Simulation summary

## Mn3B4 (Immm)
revPBE results
spin moment of Mn: 1.76 μB
experimental value: ordered moment 0.44 μB (powder, for Mn, Mn at 4(g) site, neutron diffraction)

## spinel ZnFe2O4 (Fd-3m)
DFT-r2SCAN results
spin moment of Fe: 3.90 μB
spin moment of O: 0.10 μB
experimental value: ordered moment 4 μB (spinel, for Fe, extrapolated to 0 K)

## CaTe2O5 (No. 14)
r2SCAN+D3 results
electronic permittivity: 3.64

## Cs2CdGe3S8 (No. 19), geometry: r2SCAN-rVV10
DFT-HSE06 results
calculated band gap: 3.42 eV
experimental value: band gap 3.38 eV (orthorhombic)

## spinel tritin tetranitride, structure relaxed at the r²SCAN level
G₀W₀@r2SCAN results
calculated band gap: 1.58 eV
experimental value: band gap 1.6 eV (γ, spinel, direct, approximate)

## cubic vanadium(III) nitride
DFT-HSE06 results
volume: 9.1 Å³ per atom
experimental value: volume 8.79 Å³/atom (diffraction)

## YNiAl (No. 189)
MS2 results
volume: 17.9 Å³ per atom

## cubic sodium wolframate
DFT-HSE06 results
calculated least direct gap: 6.71 eV

## CsTbCdSe3 (No. 63)
HSEsol results
energy of formation: -1.56 eV per atom

## MnPd (Pm-3m)
vdW-DF3-opt2 results
spin moment of Mn: 3.68 μB
experimental value: MnPd (P4/mmm): ordered moment 4.4 μB (for Mn, neutron diffraction)

## cadmium tin diphosphide chalcopyrite, geometry: r2SCAN-rVV10
PBE0 results
calculated band gap: 1.80 eV
experimental value: band gap 1.17 eV (chalcopyrite, 298 K, direct)

## yttrium hexaboride (YB6) (No. 221)
r2SCANh results
Debye temperature: 738 K
experimental value: Debye temperature 922 K

## Cs2Hg6S7 (No. 102), geometry: r2SCAN-rVV10
G₀W₀@HSE06 results
calculated least direct gap: 1.95 eV
experimental value: band gap 1.63 eV (tetragonal)

## orthorhombic ZnSb (Pbca)
B3LYP results
calculated least direct gap: 1.01 eV

## C40 TaSi2 (P6422)
DFT-HSE06 results
lattice constant a: 4.786 Å
lattice constant c: 6.513 Å
experimental value: a = 4.77, c = 6.55 Å

## rock-salt europium monotelluride
revPBE+D3 results
remark: the same as its TO mode, since it is a metal in this method
LO phonon at Γ: 125 cm⁻¹
experimental value: EuTe (phase not stated): zone-centre LO phonon 145 cm⁻¹ (1.8 K, resonant Raman scattering)